With DFT (PBE), we obtain for Cd<sub>2</sub>TiGeO<sub>6</sub> in R3, No. 146 (in the Mg<sub>2</sub>TiGeO<sub>6</sub> lattice) a theoretical energy gap of 2.84 eV.
With DFT (PBEsol), we obtain for TaNb<sub>4</sub>N<sub>5</sub> in Amm2, No. 38 ((010) in-plane biaxial strain of +2.4%, no out-of-plane cell relaxation) a theoretical energy gap of 0.00 eV.
Calculations on GaAl<sub>2</sub>N<sub>3</sub> in I-4m2, No. 119 with revPBE yield a theoretical energy gap of 2.85 eV. Measurements on GaAl2N3 (alloy, P63mc) find a band gap of 4.87 eV (film, optical transmittance and reflectance).
Calculations on Be<sub>2</sub>Cd<sub>4</sub>SeTe<sub>5</sub> in Pmm2, No. 25 with PBE0@PBE yield a theoretical energy gap of 2.46 eV.
With HSE06@PBE, we obtain for CdZnSn<sub>2</sub>O<sub>6</sub> in R3, No. 146 a theoretical energy gap of 2.94 eV.
With DFT (LDA), we obtain for MgZn4O5 in I-4m2 a theoretical energy gap of 0.89 eV. Experimentally, Mg0.2Zn0.8O (wurtzite, P63mc) has a band gap of 3.58 eV (film, 300 K, UV-Vis transmittance and reflectance).
With r2SCAN+D4, we obtain for Ga<sub>2</sub>PAs in P3m1, No. 156 (in the In<sub>2</sub>PAs lattice) a theoretical energy gap of 0.00 eV. As measured, unstrained Ga2PAs (alloy, F-43m) has a band gap of 2.0 eV (300 K).
With DFT (PBEsol), we obtain for AlVHf3Si3 in Pm (+1.2% [010] uniaxial strain) a theoretical energy gap of 0.00 eV.
Calculations on CdHgC<sub>2</sub>S<sub>6</sub> in R-3, No. 148 with DFT (PBE) yield a theoretical energy gap of 0.28 eV.
Calculations on Mg2ZnO3 in P-3m1 (-0.8% uniaxial strain along [0001]) with GW (G₀W₀@PBE) yield a theoretical energy gap of 5.29 eV.
Calculations on a 2D sheet of Cd<sub>5</sub>SnO<sub>6</sub> with HSE06@PBE yield a theoretical energy gap of 1.54 eV.
Calculations on stannite Cu2ZnGeSe4 in I-42m (on the lattice of Cu2ZnSnSe4) with DFT (PBEsol) yield a theoretical energy gap of 0.00 eV. Measurements on unstrained Cu2ZnGeSe4 (phase not stated) find a band gap of 1.63 eV (direct).